vdW-DF2 predicts that coesite (SiO2) (C2/c) has a calculated maximum gap around the Fermi energy of 5.821 eV and a calculated HOMO-LUMO gap of 5.821 eV. When SiO2 (amorphous, fused silica) is measured, the band gap is 9.0 eV (298 K). r2SCAN predicts that the point defect Pd_{Zn} in LiNbO3-type zinc tin trioxide (1 out of 8) has a calculated maximum gap around the Fermi energy of 0.802 eV and a calculated HOMO-LUMO gap of 0.802 eV. Experimentally, undoped ZnSnO3 (R3c) has a band gap of 3.4 eV. r2SCAN0 predicts that MgCd3Zn2O6 (Cm) has a calculated maximum gap around the Fermi energy of 2.824 eV and a calculated HOMO-LUMO gap of 2.824 eV. BLYP+D3 predicts that the point defect P_{Te} in monoclinic Cu₂CdSiS₂Te₂ (C2, #5) (1 out of 8) has a calculated maximum gap around the Fermi energy of 0.934 eV and a calculated HOMO-LUMO gap of 0.000 eV. HSE06 predicts that the point defect As_{N} in orthorhombic ZnAlNO (Pca2₁, #29) (1 out of 8) has a calculated maximum gap around the Fermi energy of 2.603 eV and a calculated HOMO-LUMO gap of 2.603 eV. HSE06+D3(BJ) gives the point defect Sb_{As} (site 2 of 2) in orpiment (arsenious sulfide) (P2₁/c, #14) (1 out of 16) a calculated maximum gap around the Fermi energy of 2.674 eV and a calculated HOMO-LUMO gap of 2.674 eV. In experiments on undoped As2S3 (monoclinic alpha (orpiment), P21/c), the band gap is 2.7 eV (optical absorption). B1WC predicts that the point defect Arᵢ (q = 0) in antiperovskite rubidium auride oxide (Pm3̄m, #221) (40 atoms per supercell) has a calculated maximum gap around the Fermi energy of 1.068 eV and a calculated HOMO-LUMO gap of 1.068 eV. GW (G₀W₀@r2SCAN) gives the point defect S_{O} (6-fold site) in cubic Sr₆ZrO₈ (Fm3̄m, #225) (3.12% S-doped) a calculated maximum gap around the Fermi energy of 5.131 eV and a calculated HOMO-LUMO gap of 5.131 eV. HSE06 predicts that the point defect La_{Ca} (q = 0) in rhombohedral Ca₂LaTaO₆ (R3̄, #148) (30 atoms per supercell) has a calculated maximum gap around the Fermi energy of 4.118 eV, a calculated HOMO-LUMO gap of 1.189 eV, a M_tot per cell of 1 Bohr magnetons and a max. atomic spin moment m_s of 0.412 Bohr magnetons. HSE06 gives orthorhombic beryllium silicon nitride a calculated maximum gap around the Fermi energy of 6.518 eV and a calculated HOMO-LUMO gap of 6.518 eV. r2SCAN predicts that the point defect N_{O} (site 3 of 6) in monoclinic BaV₃O₈ (P2₁/m, #11) (1 out of 32) has a calculated maximum gap around the Fermi energy of 0.909 eV and a calculated HOMO-LUMO gap of 0.000 eV. HSE06 gives Ga substituting for Hg in Ag2HgGeS2Se2 (C2) (1 in 4) a calculated maximum gap around the Fermi energy of 0.441 eV and a calculated HOMO-LUMO gap of 0.000 eV. r2SCAN gives the point defect S_{N} in rhombohedral MnCN₂ (manganese(II) carbodiimide) (R3̄m, #166) (1 out of 16) a calculated maximum gap around the Fermi energy of 1.466 eV and a calculated HOMO-LUMO gap of 0.000 eV. In the lab, undoped MnCN2 (R-3m) shows a band gap of 3.4 eV (powder, 295 K, N K-edge X-ray emission and absorption). DSH predicts that tetragonal Sr₂SnO₄ (distrontium stannate) (P4₂/ncm, #138) has a calculated maximum gap around the Fermi energy of 6.205 eV and a calculated HOMO-LUMO gap of 6.205 eV. Experimentally, Sr2SnO4 (Cmce) has an optical gap of 4.6 eV (roughly, at an unstated temperature, by optical absorption). HSE06 gives a neutral H interstitial in MgFePO5 (P1) (32-atom cell) a calculated maximum gap around the Fermi energy of 1.128 eV, a calculated HOMO-LUMO gap of 0.499 eV, a M_tot per cell of 1 Bohr magnetons and a max. atomic spin moment m_s of 4.195 Bohr magnetons. r2SCAN+rVV10+SOC predicts that orthorhombic ordered W₀.₂₅Mo₀.₇₅S₀.₅Te₁.₅ (Imm2, #44) has a calculated maximum gap around the Fermi energy of 0.473 eV and a calculated HOMO-LUMO gap of 0.473 eV.